{"formula": "triclinic K3H3BrCl2I3", "sg": "P1", "xc": "DFT-PBEsol", "transverse sound velocity v_t of the polycrystalline aggregate [km/s]": 1.031, "Debye temperature from elastic constants [K]": 103.7}
{"formula": "orthorhombic ordered Mg0.4Cd0.6S0.4Te0.6", "sg": "Imm2", "xc": "DFT-PBEsol", "transverse sound velocity v_t of the polycrystalline aggregate [km/s]": 1.752, "Debye temperature from elastic constants [K]": 190.0}
{"formula": "Ru2Co3Ag", "sg": "P4/mmm", "xc": "DFT-PBEsol", "remark": "doubtful", "transverse sound velocity v_t of the polycrystalline aggregate [km/s]": 3.344, "Debye temperature from elastic constants [K]": 479.7}
{"formula": "monoclinic ordered Mg0.4Cd0.2Hg0.2Zn0.2S", "sg": "Cm", "xc": "DFT-PBEsol", "transverse sound velocity v_t of the polycrystalline aggregate [km/s]": 2.139, "Debye temperature from elastic constants [K]": 252.9}
{"formula": "rhombohedral FeRu2In", "sg": "R-3m", "xc": "DFT-PBEsol", "transverse sound velocity v_t of the polycrystalline aggregate [km/s]": 2.695, "Debye temperature from elastic constants [K]": 369.9}
{"formula": "YAg", "sg": "Cmcm", "xc": "BEEF-vdW", "transverse sound velocity v_t of the polycrystalline aggregate [km/s]": 1.532, "Debye temperature from elastic constants [K]": 175.7}
{"formula": "Nb", "sg": "Fd-3m", "expt.": "Nb (Im-3m): transverse speed of sound 2092 m/s (293 K), Debye temperature 275 K (compiled low-temperature limit)", "xc": "DFT-r2SCAN", "transverse sound velocity v_t of the polycrystalline aggregate [km/s]": 2.427, "Debye temperature from elastic constants [K]": 307.1}
{"formula": "monoclinic Mg2Cd2Zn2Te5S", "sg": "C2", "xc": "DFT-PBEsol", "transverse sound velocity v_t of the polycrystalline aggregate [km/s]": 1.790, "Debye temperature from elastic constants [K]": 193.0}
{"formula": "monoclinic Y4Zr2CN5", "sg": "C2/m", "xc": "PET-OMat-S (machine-learned potential)", "transverse sound velocity v_t of the polycrystalline aggregate [km/s]": 4.509, "Debye temperature from elastic constants [K]": 615.5}
{"formula": "orthorhombic ordered MgTe0.25S0.5Se0.25", "sg": "Pmm2", "xc": "DFT-PBEsol", "transverse sound velocity v_t of the polycrystalline aggregate [km/s]": 2.272, "Debye temperature from elastic constants [K]": 257.7}
{"formula": "monoclinic ordered FrRb1.5K0.5H3", "sg": "Cm", "xc": "DFT-PBEsol", "transverse sound velocity v_t of the polycrystalline aggregate [km/s]": 1.508, "Debye temperature from elastic constants [K]": 164.6, "reciprocal of the direction-averaged inverse hole effective mass [mₑ]": 0.672}
{"formula": "triclinic Mg3Hf2Zr4In3", "sg": "P-1", "xc": "PET-OMAD-S (machine-learned potential)", "transverse sound velocity v_t of the polycrystalline aggregate [km/s]": 2.155, "Debye temperature from elastic constants [K]": 260.5}